Computed values

| Compound | Space group | System | Functional | Remark | Result | experiment |
|---|---|---|---|---|---|---|
| Au$_{5}$In | P4/mmm, No. 123 | Hg substituting for In (Hg$_\text{In}$), 1 in every 4 substituted | r2SCAN | - | unit-cell edge length a 3.621 Å; c-axis length 8.469 Å; avg. dopant–NN distance (10 neighbors) 2.926 Å; atomic volume change ΔΩ/Ω$_{0}$ 0.228 % | - |
| Cd$_{5}$ZnS$_{6}$ | P31m, No. 157 | - | r2SCAN | - | unit-cell edge length a 7.112 Å; c-axis length 6.688 Å | - |
| Sn$_{2}$Ge$_{3}$STe$_{4}$ | Cm, No. 8 | - | r2SCAN | - | unit-cell edge length a 7.732 Å; b-axis length 20.84 Å; c-axis length 4.562 Å | - |
| Mn2TiSe4 | P1 | Sb substituting for Se (next to 3 Mn and 1 Ti), 1 in 20 | r2SCAN | - | unit-cell edge length a 3.701 Å; b-axis length 6.575 Å; c-axis length 7.143 Å; avg. dopant–NN distance (4 neighbors) 2.744 Å; atomic volume change ΔΩ/Ω$_{0}$ 0.176 % | - |
| Fe$_{9}$Co$_{2}$Pt | P4/mmm, No. 123 | - | PBEsol | - | unit-cell edge length a 4.020 Å; c-axis length 8.565 Å | - |
| Cs$_{2}$In$_{2}$As$_{2}$S | - | (110) thin film, thickness: approx. 12 Å, indexing: ordered cell | PBEsol | - | unit-cell edge length a 7.530 Å; b-axis length 8.125 Å; mean nearest-neighbor separation 2.786 Å; geometric thickness (center to center of the outermost atoms) 11.79 Å | - |
| V2W | Fd-3m | - | PBEsol | - | unit-cell edge length a 6.921 Å | - |
| InS | Pnnm | Fe substituting for S, 1 in 16 | HSE06 | - | unit-cell edge length a 5.020 Å; b-axis length 10.41 Å; c-axis length 3.980 Å; avg. dopant–NN distance (3 neighbors) 2.566 Å; atomic volume change ΔΩ/Ω$_{0}$ 1.790 % | - |
| Zr$_{4}$GaC$_{2}$P | P$\bar{6}$m2, No. 187 | Zn substituting for Ga (Zn$_\text{Ga}$), 1 in every 4 substituted | r2SCAN | - | unit-cell edge length a 3.409 Å; c-axis length 13.08 Å; avg. dopant–NN distance (6 neighbors) 2.967 Å; atomic volume change ΔΩ/Ω$_{0}$ 0.106 % | - |
| Ga$_{5}$Al$_{3}$P$_{6}$As$_{2}$ | Cm, No. 8 | Si substituting for P (Si$_\text{P}$) (site 4 of 6), 1 in every 12 substituted | r2SCAN | - | unit-cell edge length a 12.97 Å; b-axis length 3.881 Å; c-axis length 13.59 Å; avg. dopant–NN distance (4 neighbors) 2.393 Å; atomic volume change ΔΩ/Ω$_{0}$ 0.580 % | - |
| Hf$_{2}$Si | I4/mcm, No. 140 | Nb substituting for Hf (Nb$_\text{Hf}$), 1 in every 16 substituted | r2SCAN | - | unit-cell edge length a 6.528 Å; c-axis length 5.168 Å; avg. dopant–NN distance (15 neighbors) 3.142 Å; atomic volume change ΔΩ/Ω$_{0}$ -0.929 % | - |
| BaTiO$_{3}$ | C222$_{1}$, No. 20 | Sc substituting for Ba (Sc$_\text{Ba}$) (site 2 of 2), 1 in every 6 substituted | r2SCAN | - | unit-cell edge length a 5.783 Å; b-axis length 9.749 Å; c-axis length 14.12 Å; avg. dopant–NN distance (12 neighbors) 2.761 Å; atomic volume change ΔΩ/Ω$_{0}$ -0.534 % | - |
| Ga$_{3}$As$_{2}$Sb | P$\bar{4}$m2, No. 115 | Ge substituting for Sb (Ge$_\text{Sb}$), 1 in every 4 substituted | r2SCAN | - | unit-cell edge length a 4.069 Å; c-axis length 17.58 Å; avg. dopant–NN distance (4 neighbors) 2.459 Å; atomic volume change ΔΩ/Ω$_{0}$ -1.953 % | - |
| enargite-type Cu$_{3}$SbS$_{4}$ | - | Ga substituting for Cu (Ga$_\text{Cu}$) (site 2 of 2), 1 in every 12 substituted | r2SCAN | - | unit-cell edge length a 7.571 Å; b-axis length 6.555 Å; c-axis length 6.336 Å; avg. dopant–NN distance (4 neighbors) 2.303 Å; atomic volume change ΔΩ/Ω$_{0}$ 1.562 % | - |
| Pb$_{2}$HfTiO$_{6}$ | Cm, No. 8 | - | r2SCAN | - | unit-cell edge length a 5.930 Å; b-axis length 5.775 Å; c-axis length 7.949 Å | - |
| FeCu2Al4 | R-3m | - | PBEsol | - | unit-cell edge length a 4.082 Å; c-axis length 19.71 Å; calculated density 5.095 g/cm3; mean nearest-neighbor separation 2.444 Å; minimum distance between any two atoms 2.428 Å | - |
| TbAl$_{2}$Si$_{2}$ | P$\bar{3}$m1, No. 164 | - | PBEsol | - | unit-cell edge length a 4.155 Å; c-axis length 6.553 Å; calculated density 4.559 g/cm3; mean nearest-neighbor separation 2.577 Å; minimum distance between any two atoms 2.490 Å | a = 4.184, c = 6.596 Å (diffraction) |
| chalcopyrite ZnSiAs2 | I-42d | Br substituting for As, 1 in 16 | r2SCAN | - | unit-cell edge length a 5.609 Å; c-axis length 11.12 Å; avg. dopant–NN distance (4 neighbors) 2.728 Å; atomic volume change ΔΩ/Ω$_{0}$ 1.833 % | - |
| Hf5PtZn4 | P4/mmm | - | r2SCAN | - | unit-cell edge length a 3.314 Å; c-axis length 16.16 Å; calculated density 12.62 g/cm3; mean nearest-neighbor separation 2.839 Å; minimum distance between any two atoms 2.830 Å | - |
| La$_{4}$InSnGe$_{4}$ | P4/m, No. 83 | - | r2SCAN | - | unit-cell edge length a 7.706 Å; c-axis length 4.462 Å; calculated density 6.767 g/cm3; mean nearest-neighbor separation 2.886 Å; mean nearest-neighbour (NN) distance of lanthanum for a coordination number of 15 3.571 Å | - |
| TaW$_{3}$S$_{2}$Se$_{6}$ | Pm, No. 6 | I substituting for Se (I$_\text{Se}$) (site 5 of 6), 1 in every 12 substituted | r2SCAN+D3(BJ) | - | unit-cell edge length a 5.745 Å; b-axis length 3.315 Å; c-axis length 12.74 Å; avg. dopant–NN distance (3 neighbors) 2.758 Å; atomic volume change ΔΩ/Ω$_{0}$ 0.294 % | - |
| BaSF | C2/m, No. 12 | - | r2SCAN | - | unit-cell edge length a 6.109 Å; b-axis length 6.230 Å; c-axis length 7.406 Å | a = 6.101 Å (single crystal, 293 K, single-crystal X-ray diffraction, on the paper's own axes) |
| ScMnO3 | P21/c | - | HSE06 | not the ground state | unit-cell edge length a 5.063 Å; b-axis length 5.335 Å; c-axis length 8.998 Å | a = 5.053 Å (293 K, on the paper's own axes) |
| SrMg$_{2}$P$_{2}$O$_{8}$ | P$\bar{3}$, No. 147 | - | HSE06 | - | unit-cell edge length a 5.238 Å; c-axis length 7.868 Å; calculated density 2.897 g/cm3; mean nearest-neighbor separation 1.666 Å; minimum distance between any two atoms 1.507 Å | - |